- lithium oxybromide antiperovskite: DD-RSH-CAM with spin-orbit coupling calculated smallest vertical gap relative to the band gap Eg, both from DD-RSH-CAM 0.00 eV
- monoclinic Al8 Fe3 (#15): DFT-r2SCAN maximum local magnetic moment 1.18 μ_B, saturation magnetisation μ_0M_s 0.00 T, absolute value of the spin polarization at EF 0.00 %, min(E_non-FM) − EFM -53 meV per magnetic atom
- rhombohedral F6 Ge1 Ni1 (#148): r2SCAN+U K0 41 GPa
- monoclinic Mn1 Se4 Zr2 (#12): time-dependent r2SCAN main peak position of the TDDFT energy-loss function 19.4 eV
- ThSi2-type yttrium disilicide: DFT-r2SCAN K0 91 GPa
- YHf3N4 (P63/mmc), (10-12) surface: DFT-r2SCAN work function Φ 2.73 eV
- monoclinic Ba1 Bi2 O4 (#12): Boltzmann equation in r2SCAN+rVV10 proportion of κL due to wave-like phonon tunnelling at 300 K (Boltzmann equation, r2SCAN) 12.96 %, ratio of largest to smallest principal lattice thermal conductivity at 300 K from the phonon Boltzmann equation at the r²SCAN level 5.54, r2SCAN BTE phonon thermal conductivity κph in the direction of poorest heat conduction at 300 K 0.91 W/(m·K), average phonon broadening relative to mode frequency at 300 K from the BTE with the r2SCAN functional 3.63 %, mean phonon thermal conductivity κph at 300 K calculated using r2SCAN with van der Waals corrections 2.44 W/(m·K)
- monoclinic ScOF (P21/c): an optimally tuned hybrid calculated electronic band gap 7.47 eV
- orthorhombic Fe1 Gd3 O6 (#36): DFT-r2SCAN ΔEf -3.24 eV/atom
- (0001) rhombohedral In3 Te1 surface (#166): r2SCAN+rVV10 E_surf 0.51 J/m²
- tetragonal Al2 Ge1 Te1 (#122): strained cells' levels (r2SCAN, without spin-orbit coupling) electron DP constant 1.9 eV
- CaBe2Ge2-type SmNi2As2: DFT-r2SCAN crystallographic density Dx 8.56 g/cm³, decomposition energy (negative if stable) 4 meV per atom, DOS at EF 0.33 per eV per atom
- cubic thallium tantalum selenide (#217): DFT-HSE06 calculated direct gap Eg^dir 2.78 eV
- AuIn2 (Fm-3m): DFT-r2SCAN average volume per atom 23.6 A^3/atom [measured: volume 22.91 Å³/atom (diffraction)]
- Cd8Te7Se (F-43m): r2SCAN+rVV10 ΔEf -0.54 eV/atom
- Ba4TiNb9O18 (P4/mmm): Meep, on r2SCAN wire grid polarizer contrast ratio at 365 nm 13.1 dB, pass-axis transmittance of the wire grid at 365 nm 66 %
- La4Cu3Bi8 (P-42m): DFT-r2SCAN principal plasma energy ratio ħω_p,mid/ħω_p,max 1, total solar absorptance of a smooth, flat surface 45 %, visible light transmittance of a film 200 nm thick 0.00 %, Q_LSP (−ε′/ε″) at 555 nm 0.00, reflectance (555 nm) 45 %, polarization contrast in reflectance at 555 nm 4 points
- tetragonal Ba2 Cu1 O4 Sc1 (#123): HSE06, on the structure from r2SCAN, of the electrons alone, at long wavelengths HSE06 birefringence 0.020, n (HSE06) 2.016
- GdTaSi (P4/nmm): DFT-r2SCAN maximum local magnetic moment 7.27 μ_B, saturation magnetisation μ_0M_s 1.42 T, absolute value of the spin polarization at EF 36 %, min(E_non-FM) − EFM 19 meV per magnetic atom
- orthorhombic La1 Pr1 S3 (#62): r2SCAN+rVV10 lattice thermal conductivity along the most conductive direction at 300 K (BTE, r2SCAN) 4.20 W/(m·K)
- monoclinic Bi5 Na4 Sn2 (#10): Meep, on r2SCAN+rVV10 wire grid polarizer contrast ratio at 193 nm 10.3 dB, pass-axis transmittance of the wire grid at 193 nm 26 %
- tetragonal La1 Pd5 Sc4 (#123): phonons alone in r2SCAN, at 300 K electron mean free path λ at 300 K (r2SCAN) 7.2 nm
- tetragonal Ge2 Ru2 Sr1 (#139): DFT-r2SCAN shear modulus 57 GPa, E-modulus 140 GPa
- hexagonal Co1 Ga2 Hf6 (#189): DFT-r2SCAN shear modulus 68 GPa, E-modulus 173 GPa
- tetragonal Al4 Ni1 Zn1 (#140), spin-orbit: if heavy: DFT-r2SCAN logarithmic average phonon frequency ω_log in r2SCAN, including any spin-orbit correction 21.4 meV, r2SCAN London penetration depth λL in the clean limit, including any SOC correction 46 nm, clean-limit coherence length (r2SCAN, with any SOC correction) 2563 nm, r2SCAN λ⟨ω²⟩ with spin-orbit correction where applied 272 meV²
- orthorhombic Ga2 Mg1 N4 Si1 (#31): DFT-r2SCAN average volume per atom 11.0 A^3/atom
- rock-salt cadmium sulfide: DFT-HSE06 average volume per atom 20.3 A^3/atom [measured: CdS (F-43m): volume 24.81 Å³/atom (diffraction)]
- (102) monoclinic Be1 K2 O2 surface (#14): DFT-r2SCAN E_surf 0.40 J/m²
- orthorhombic O14 P5 Sc1 (#62), temperature: 300: DFT-PBEsol PBEsol-BTE mean phonon thermal conductivity at 300 K neglecting phonon-isotope scattering 1.82 W/(m·K), 4ph share of the total scattering rate of heat-carrying phonons in a PBEsol phonon BTE calculation at 300 K 13.1 %, Λ50 (PBEsol phonon BTE, 300 K) 7.4 nm
- YMgGa (P-62m): DFT-r2SCAN crystallographic density Dx 4.50 g/cm³, decomposition energy (negative if stable) -50 meV per atom, cohesive energy 3.47 eV/atom, DOS at EF 0.11 per eV per atom
- cubic cesium hexachlorogermanate (#225): rev-vdW-DF2 net magnetic moment μ 0.00 μB per atom
- triclinic Cl2 Pd1 Te1 (#2): rev-vdW-DF2 average volume per atom 24.0 A^3/atom